At the r2SCAN level, Ti2Pt [I4/mmm] shows an intrinsic resistivity at 300 K of 19.3 μΩ·cm. At the PBEsol level, Ti4Mo3Cu [Pmmm] shows an intrinsic resistivity at 300 K of 33.7 μΩ·cm. At the r2SCAN level, Sc3S4 [I4/mmm] (-0.8% equibiaxial strain in (100)) shows an intrinsic resistivity at 300 K of 24.4 μΩ·cm. At the PBEsol level, Ta4InC2P [P-6m2] shows an intrinsic resistivity at 300 K of 23.4 μΩ·cm. At the r2SCAN level, Hf3TiAl2C2 [P3m1] shows an intrinsic resistivity at 300 K of 14.8 μΩ·cm. According to r2SCAN, LaCuAs [P-6m2] has an intrinsic resistivity at 300 K of 93.8 μΩ·cm. At the PBEsol level, V3NbN4 [Pmm2] (remark: doubtful) shows an intrinsic resistivity at 300 K of 24.0 μΩ·cm. According to r2SCAN, HfTaTi2N4 [Pmm2] (on the lattice of HfZrTi2N4) has an intrinsic resistivity at 300 K of 33.0 μΩ·cm. According to PBEsol, bcc tantalum (+2% [001] uniaxial strain) has an intrinsic resistivity at 300 K of 13.0 μΩ·cm. In the lab, unstrained Ta (bcc, Im-3m) shows a resistivity of 12.4 μΩ cm (293 K). At the r2SCAN level, CaNiZn4 [P-6m2] shows an intrinsic resistivity at 300 K of 17.3 μΩ·cm. At the PBEsol level, HfGe [Cmcm] shows an intrinsic resistivity at 300 K of 22.1 μΩ·cm. As measured, HfGe (Pnma) has a resistivity of 160 μΩ cm (polycrystal, 293 K, four-probe). At the PBEsol level, Ta2CN [Amm2] shows an intrinsic resistivity at 300 K of 40.2 μΩ·cm. At the r2SCAN level, Sr2Pt2Al [Immm] shows an intrinsic resistivity at 300 K of 18.8 μΩ·cm. At the r2SCAN level, SrIrGa3 [I4mm] shows an intrinsic resistivity at 300 K of 25.9 μΩ·cm. According to r2SCAN, Zr3MoIn2C2 [P3m1] has an intrinsic resistivity at 300 K of 44.8 μΩ·cm. According to r2SCAN, Sc2TeS [P63/mmc] (-3.6% biaxial strain in the (0001) plane) has an intrinsic resistivity at 300 K of 23.2 μΩ·cm. According to PBEsol, TiRh2Li [P4/mmm] (lattice fixed to that of TiRh2Zn) has an intrinsic resistivity at 300 K of 7.4 μΩ·cm. According to r2SCAN, NbWSi [Fmmm] has an intrinsic resistivity at 300 K of 48.4 μΩ·cm. At the PBEsol level, BaSrGa4 [F-43m] shows an intrinsic resistivity at 300 K of 34.7 μΩ·cm. According to PBEsol, Zr2AuAg [Cmmm] has an intrinsic resistivity at 300 K of 19.4 μΩ·cm. According to PBEsol, Y2IrNi3 [R-3m] (lattice fixed to that of Sc2IrNi3) has an intrinsic resistivity at 300 K of 29.3 μΩ·cm. According to r2SCAN, Mg2Y3Zn [P-3m1] has an intrinsic resistivity at 300 K of 52.4 μΩ·cm.